LDA gives WCrO4 (Immm) a largest atomic spin magnetic moment of 2.512 μB.

r2SCAN predicts that normal spinel MnGa2O4 has a largest atomic spin magnetic moment of 4.363 μB. Measurements on it find an ordered moment of 3.6 μB (spinel, for Mn, Mn2+ on tetrahedral A sites, neutron diffraction).

PBE+U gives Cs3LiCrO4 (C2/c, monoclinic) a largest atomic spin magnetic moment of 2.160 μB.

PBE gives MgCr2Ni4Ge6 (Cmmm, orthorhombic) a largest atomic spin magnetic moment of 1.870 μB.

PBE gives LiMnO2 (P-1, triclinic) a largest atomic spin magnetic moment of 3.868 μB. In experiments on LiMnO2 (Pmmn), the ordered moment is 3.69 μB (for Mn, 11 K, neutron powder diffraction).

PBE gives Y6FeCo2Ni15 (R3m, rhombohedral) a largest atomic spin magnetic moment of 2.260 μB.

PBE predicts that KNiP3O9 (R3, rhombohedral) ((11-20) in-plane biaxial strain of -0.75%) has a largest atomic spin magnetic moment of 1.652 μB, an energy difference ΔE with respect to the unstrained lattice of 0.681 meV per atom and a mean in-plane stress (negative in compression) of -0.641 GPa.

PBEsol gives a 2D sheet of MnTiCl6 a largest atomic spin magnetic moment of 4.185 μB.

PBE+U gives Cd4Mn2O7 (Cmce) a largest atomic spin magnetic moment of 3.790 μB.

r2SCAN gives CdFeNiO4 (Cmcm, orthorhombic) a largest atomic spin magnetic moment of 3.860 μB.

PBE+U gives Bi4CrCo3O12 (R3) a largest atomic spin magnetic moment of 2.840 μB.

r2SCAN predicts that Sr3Ti4V2O15 (P1, triclinic) has a largest atomic spin magnetic moment of 1.140 μB.

r2SCAN gives Ca2FeF6 (Cmce, orthorhombic) a largest atomic spin magnetic moment of 3.700 μB.

PBEsol gives a sheet of Cr4S3OBr4 (+0.5% biaxial strain in its plane) a largest atomic spin magnetic moment of 2.780 μB, an energy difference ΔE with respect to the unstrained lattice of 0.385 meV per atom and an average in-plane stress (tensile positive) of 0.593 N/m.

mBJ gives CuCrO2 (C2/m, monoclinic) ((001) in-plane biaxial strain of -1%) a largest atomic spin magnetic moment of 2.708 μB. Experiment gives unstrained CuCrO2 (R-3m) an ordered moment of 2.8 μB (single crystal, for Cr, 5 K, neutron diffraction).

r2SCAN gives double perovskite Ba2MnWO6 a largest atomic spin magnetic moment of 4.500 μB. When it is measured, the ordered moment is 4.5 μB (for Mn, give or take 0.1, at 2 K, by neutron diffraction, on a powder).

PBE gives Zr6Co16Si7 (Fm-3m, cubic) a largest atomic spin magnetic moment of 0.000 μB.

LDA gives a 2D sheet of GdLaBr6 a largest atomic spin magnetic moment of 6.904 μB.

rev-vdW-DF2 predicts that H2MnO2 (C2/m, monoclinic) (-1% [100] uniaxial strain) has a largest atomic spin magnetic moment of 4.466 μB, an energy difference ΔE with respect to the unstrained lattice of 0.312 meV per atom and an axial stress under uniaxial loading (tensile positive) of -0.878 GPa. Experimentally, unstrained H2MnO2 (trigonal, P-3m1) has an ordered moment of 4.9 μB (for Mn, 4.2 K).

HSE06 gives TiV2NbO8 (Pm, monoclinic) a largest atomic spin magnetic moment of 1.649 μB.

LDA+U gives FeOCl (P2/c, monoclinic) (-0.5% [100] uniaxial strain) a largest atomic spin magnetic moment of 4.008 μB.

TPSS gives a 2D sheet of MnBi2Te4 a largest atomic spin magnetic moment of 4.229 μB.

revTPSS gives Bi2FeAlO6 (R3, rhombohedral) (+2.4% biaxial (11-20) strain at constant perpendicular cell length) a largest atomic spin magnetic moment of 3.985 μB.

vdW-DF gives Li2Mn3TaO8 (C2/m, monoclinic) a largest atomic spin magnetic moment of 3.558 μB.

PBE gives GdErV2O8 (I-4m2, tetragonal) (shear strain of +1.2% between the [110] and [001] directions) a largest atomic spin magnetic moment of 6.822 μB and a shear component of the stress tensor of 0.466 GPa.

RPBE gives Fe6TeSe5 (R3, rhombohedral) (external pressure of 2 GPa) a largest atomic spin magnetic moment of 2.746 μB.

r²SCAN+rVV10 predicts that EuPd2 (Fd-3m, cubic) has a largest atomic spin magnetic moment of 6.533 μB. Measurements on it find an ordered moment of 7 μB (single crystal, for Eu, magnetization).

HSE06 predicts that RbKCuBr4 (I-4m2, tetragonal) has a largest atomic spin magnetic moment of 0.546 μB.

PBE predicts that BaCuF4 (Cmc21, orthorhombic) has a largest atomic spin magnetic moment of 0.724 μB.

HSEsol predicts that CdCr2Te4 (Fd-3m, cubic) has a largest atomic spin magnetic moment of 3.207 μB.

PBE gives ordered CoCuIn0.5Ga0.5 (P-6m2, hexagonal) a largest atomic spin magnetic moment of 1.220 μB.

PBE+U predicts that TlNiO2 (P63/mmc, hexagonal) has a largest atomic spin magnetic moment of 1.720 μB.